First-principles data

α-cristobalite germanium oxide, neutral hydrogen at an interstitial site, 24-atom supercell by HSE06 -> computed largest E$_g$ near the Fermi energy 4.758 eV, computed HOMO-LUMO energy gap ΔE$_{HL}$ 0.000 eV; vs lab value: undoped GeO2 (rutile, P42/mnm): band gap = 4.68 eV
FrAuSe (Cmcm), neutral gold vacancy, 24-atom supercell by PBEsol (remark: doubtful: the moment doesn't fit the electron count, so bands are partly filled on this k-mesh) -> computed largest E$_g$ near the Fermi energy 1.565 eV, computed HOMO-LUMO energy gap ΔE$_{HL}$ 0.000 eV
MnB2TiO6 (R-3) by HSE06 -> computed largest E$_g$ near the Fermi energy 3.392 eV, computed HOMO-LUMO energy gap ΔE$_{HL}$ 3.392 eV, highest spin moment of any atom 4.506 μ_B
SrBi$_2$Al$_2$O$_7$ (R32) by r2SCAN -> computed largest E$_g$ near the Fermi energy 3.873 eV, computed HOMO-LUMO energy gap ΔE$_{HL}$ 3.873 eV
ordered In$_{0.25}$Al$_{0.75}$P (P-4m2), neutral indium vacancy, 64-atom supercell by DD-RSH-CAM -> computed largest E$_g$ near the Fermi energy 0.885 eV, total spin moment per cell 1 μ_B, highest spin moment of any atom 0.097 μ_B
Mg4CdTe5 (Cm), neutral Mg vacancy (site 3 of 4), 30-atom cell by SOGGA (remark: doubtful: the moment doesn't fit the electron count, so bands are partly filled on this k-mesh) -> computed largest E$_g$ near the Fermi energy 1.452 eV, computed HOMO-LUMO energy gap ΔE$_{HL}$ 0.000 eV
ordered Sr$_{0.8}$Ca$_{0.2}$O (I4/m), substitutional copper on the calcium site, substitution level 1/4 by r²SCAN+D3(BJ)-ATM -> computed largest E$_g$ near the Fermi energy 2.097 eV, computed HOMO-LUMO energy gap ΔE$_{HL}$ 1.325 eV
ordered K$_{2.5}$Li$_{0.5}$Sb (R-3m), substitutional magnesium on the lithium site, substitution level 1/4 by HSE12 -> computed largest E$_g$ near the Fermi energy 0.803 eV, highest spin moment of any atom 0.026 μ_B
W$_2$Fe$_3$Al$_2$ (R3m), substitutional ruthenium on the iron site (site 3 of 3), substitution level 1/12 by HSE06 -> computed largest E$_g$ near the Fermi energy 0.419 eV, computed HOMO-LUMO energy gap ΔE$_{HL}$ 0.419 eV
MgCd$_2$Se$_3$ (Cm), substitutional sulfur on the selenium site (site 2 of 6), substitution level 1/12 by HSE06 -> computed largest E$_g$ near the Fermi energy 2.058 eV, computed HOMO-LUMO energy gap ΔE$_{HL}$ 2.058 eV
Bi$_2$Se$_3$O$_{10}$ (C2/c) by HISS -> computed largest E$_g$ near the Fermi energy 5.795 eV, computed HOMO-LUMO energy gap ΔE$_{HL}$ 5.795 eV
Ba$_2$Sn$_3$S$_8$ (C2/m), neutral sulfur vacancy (site 1 of 3), 26-atom supercell by r2SCAN -> computed largest E$_g$ near the Fermi energy 0.991 eV, computed HOMO-LUMO energy gap ΔE$_{HL}$ 0.991 eV
Ba$_3$ZnN$_2$O (P4/mmm), substitutional germanium on the nitrogen site, substitution level 1/8 by LDA (remark: doubtful: the moment doesn't fit the electron count, so bands are partly filled on this k-mesh) -> computed largest E$_g$ near the Fermi energy 0.526 eV, computed HOMO-LUMO energy gap ΔE$_{HL}$ 0.000 eV
SrSnO3 (Imma) by r²SCAN0 -> computed largest E$_g$ near the Fermi energy 4.995 eV, computed HOMO-LUMO energy gap ΔE$_{HL}$ 4.995 eV; vs lab value: SrSnO3 (orthorhombic perovskite, Pnma): band gap = 4.27 eV (indirect)
scheelite-type lutetium orthovanadate (I4$_1$/a) by LDA -> computed largest E$_g$ near the Fermi energy 2.617 eV, computed HOMO-LUMO energy gap ΔE$_{HL}$ 2.617 eV; vs lab value: LuVO4 (I41/amd): band gap = 3.87 eV (luminescence excitation spectra)
Pb$_4$SnS$_5$ (C2/m) by HSE06 -> computed largest E$_g$ near the Fermi energy 0.583 eV, computed HOMO-LUMO energy gap ΔE$_{HL}$ 0.583 eV; vs lab value: Pb0.8Sn0.2S (alloy, Pnma): band gap = 1.22 eV (295 K, diffuse reflectance)
Cd$_4$Zn$_4$S$_7$Te (Pm), neutral zinc vacancy (site 2 of 4), 32-atom supercell by BEEF-vdW -> computed largest E$_g$ near the Fermi energy 1.062 eV, computed HOMO-LUMO energy gap ΔE$_{HL}$ 0.000 eV
tetradymite (Bi$_2$Te$_2$S) (R-3m) by HSE06+D3(BJ) -> computed largest E$_g$ near the Fermi energy 0.584 eV, computed HOMO-LUMO energy gap ΔE$_{HL}$ 0.584 eV; vs lab value: band gap = 0.22 eV (polycrystal, from the Seebeck coefficient against temperature)
Ta2O5 (Pmmn), Pt substituting for Ta, 12.5% Pt by HSE06 (remark: doubtful: a hybrid seldom loses a moment, so this one has probably kept a false state from its start) -> computed largest E$_g$ near the Fermi energy 2.019 eV, computed HOMO-LUMO energy gap ΔE$_{HL}$ 0.000 eV, total spin moment per cell 0.111 μ_B, highest spin moment of any atom 0.035 μ_B; vs lab value: undoped Ta2O5 (phase not stated): band gap = 4.2 eV (300 K)
InGa$_2$Al$_3$P$_6$ (P-4m2), neutral gallium antisite on the aluminum site (site 1 of 2), 24-atom supercell by PBEsol -> computed largest E$_g$ near the Fermi energy 1.465 eV, computed HOMO-LUMO energy gap ΔE$_{HL}$ 1.465 eV
Na$_2$SrO$_2$ (P-3m1), neutral sodium vacancy, 45-atom supercell by optPBE-vdW -> computed largest E$_g$ near the Fermi energy 2.942 eV, computed HOMO-LUMO energy gap ΔE$_{HL}$ 0.000 eV
zincblende magnesium telluride, substitutional chlorine on the tellurium site, substitution level 1/16 by BLYP -> computed largest E$_g$ near the Fermi energy 2.203 eV, computed HOMO-LUMO energy gap ΔE$_{HL}$ 0.000 eV; vs lab value: undoped MgTe (zincblende, F-43m): band gap = 3.4 eV (direct, low temperature)
SrLa$_2$HfO$_6$ (R3), neutral strontium vacancy, 40-atom supercell by r²SCAN+rVV10 -> computed largest E$_g$ near the Fermi energy 4.493 eV, computed HOMO-LUMO energy gap ΔE$_{HL}$ 0.051 eV
SiSn (P3m1), Pb substituting for Sn (site 1 of 4), 1 in 16 by DD-r²SCANH -> computed largest E$_g$ near the Fermi energy 0.607 eV, computed HOMO-LUMO energy gap ΔE$_{HL}$ 0.607 eV
Mg$_3$Se$_2$Te (Cc), substitutional antimony on the tellurium site, substitution level 1/8 by HISS -> computed largest E$_g$ near the Fermi energy 1.562 eV, computed HOMO-LUMO energy gap ΔE$_{HL}$ 1.440 eV, total spin moment per cell 1 μ_B, highest spin moment of any atom 0.365 μ_B
LaLuCu$_2$O$_2$Se$_2$ (P4mm), substitutional chlorine on the oxygen site, substitution level 1/8 by HSE06 -> computed largest E$_g$ near the Fermi energy 1.772 eV, computed HOMO-LUMO energy gap ΔE$_{HL}$ 0.000 eV
In$_2$Ga$_2$S$_3$Se$_3$ (Cm) by HSE06+D3(BJ) -> computed largest E$_g$ near the Fermi energy 0.943 eV, computed HOMO-LUMO energy gap ΔE$_{HL}$ 0.943 eV
rock-salt calcia by HSE06 -> computed largest E$_g$ near the Fermi energy 5.319 eV, computed HOMO-LUMO energy gap ΔE$_{HL}$ 5.319 eV; vs lab value: optical gap = 6.9 eV (at an unstated temperature)
ZrTi2O6 (C2) by evGW@r²SCAN -> computed largest E$_g$ near the Fermi energy 7.493 eV, computed HOMO-LUMO energy gap ΔE$_{HL}$ 7.493 eV
Ga$_5$Al$_2$As$_5$Sb$_2$ (Cm) by HSEsol -> computed largest E$_g$ near the Fermi energy 0.291 eV, computed HOMO-LUMO energy gap ΔE$_{HL}$ 0.291 eV
Ca$_3$Ga$_3$Si$_2$TaO$_{14}$ (P321), substitutional chlorine on the oxygen site (next to 1 Ga and 1 Si), substitution level 1/28 by r²SCAN+D3(BJ) -> computed largest E$_g$ near the Fermi energy 4.494 eV, computed HOMO-LUMO energy gap ΔE$_{HL}$ 0.000 eV
Bi2Sb2STe5 (P-1) by r²SCAN-L -> computed largest E$_g$ near the Fermi energy 0.272 eV, computed HOMO-LUMO energy gap ΔE$_{HL}$ 0.272 eV